Calculations on lithium hydroxide (space group P4/nmm, no. 129) (-2.4% uniaxial strain along [110], other dimensions held) with PBEsol+D3(BJ)-ATM (remark: without LO-TO splitting) yield a maximum zone-center phonon frequency (no LO-TO splitting) of 3736 cm^-1. As measured, unstrained LiOH (P4/nmm) has a highest zone-centre phonon of 3678 cm⁻¹ (powder, infrared absorption). With WC, we obtain for an ultrathin sheet of MoSSe (+3% biaxial strain in its plane) (remark: without LO-TO splitting) a maximum zone-center phonon frequency (no LO-TO splitting) of 426 cm^-1. With MACE-MPA-0 (machine-learned potential), we obtain for ordered Sn0.25Si1.25Ge0.5C (space group R3, no. 146) (remark: without LO-TO splitting) a maximum zone-center phonon frequency (no LO-TO splitting) of 601 cm^-1. With PET-OMat-S (machine-learned potential), we obtain for NbWGe2Si2 (space group Amm2) (remark: without LO-TO splitting) a maximum zone-center phonon frequency (no LO-TO splitting) of 315 cm^-1. With PBEsol, we obtain for GeSi11 (space group Pmm2, no. 25) (+3% uniaxial strain along [010], other dimensions held) (remark: without LO-TO splitting) a maximum zone-center phonon frequency (no LO-TO splitting) of 495 cm^-1. With MACE-MPA-0+D3(BJ) (machine-learned potential), we obtain for ScSb3Se4Te2 (space group R3m, no. 160) (remark: without LO-TO splitting) a maximum zone-center phonon frequency (no LO-TO splitting) of 254 cm^-1. With PBEsol, we obtain for MgZnSe2 (space group P3m1) (remark: without LO-TO splitting) a maximum zone-center phonon frequency (no LO-TO splitting) of 292 cm^-1. Calculations on cesium lead chloride (space group R3m, no. 160) (-0.5% biaxial strain in the (0001) plane) with SevenNet-l3i5 (machine-learned potential) (remark: doubtful; without LO-TO splitting) yield a maximum zone-center phonon frequency (no LO-TO splitting) of 118 cm^-1. With PBE, we obtain for tetragonal strontium titanate (space group I4/mcm, no. 140) (-2% biaxial strain in the (001) plane) (remark: without LO-TO splitting) a maximum zone-center phonon frequency (no LO-TO splitting) of 816 cm^-1. Experiment gives unstrained SrTiO3 (cubic perovskite, Pm-3m) a highest zone-centre phonon of 546 cm⁻¹ (earlier experimental reports). Calculations on tetragonal zirconia with r2SCAN (remark: without LO-TO splitting) yield a maximum zone-center phonon frequency (no LO-TO splitting) of 648 cm^-1. As measured, it has a highest zone-centre phonon of 648 cm⁻¹ (tetragonal, powder, Raman spectroscopy). With PET-OMat-S+D3(BJ) (machine-learned potential), we obtain for ordered K1.5Rb0.5CrO4 (space group P-3m1, no. 164) (remark: without LO-TO splitting) a maximum zone-center phonon frequency (no LO-TO splitting) of 947 cm^-1. With MACE-MPA-0+D3(BJ) (machine-learned potential), we obtain for MgCaPCl (space group R3m, no. 160) (remark: without LO-TO splitting) a maximum zone-center phonon frequency (no LO-TO splitting) of 331 cm^-1. With r2SCAN+D3(BJ), we obtain for ordered Sc0.6In0.4N (space group I4/mmm, no. 139) (+1.5% biaxial strain in the (001) plane) (remark: without LO-TO splitting) a maximum zone-center phonon frequency (no LO-TO splitting) of 661 cm^-1. With PBE, we obtain for YKS2 (space group R-3m, no. 166) (remark: without LO-TO splitting) a maximum zone-center phonon frequency (no LO-TO splitting) of 264 cm^-1. With PET-MAD-S 1.6 (machine-learned potential), we obtain for Sn2GeSeTe2 (space group P-3m1) (remark: without LO-TO splitting) a maximum zone-center phonon frequency (no LO-TO splitting) of 153 cm^-1. Calculations on FeBi2ScO6 (space group R3, no. 146) (+1.5% uniaxial strain along [0001], other dimensions held) with PET-OMat-S (machine-learned potential) (remark: not the ground state; without LO-TO splitting) yield a maximum zone-center phonon frequency (no LO-TO splitting) of 623 cm^-1.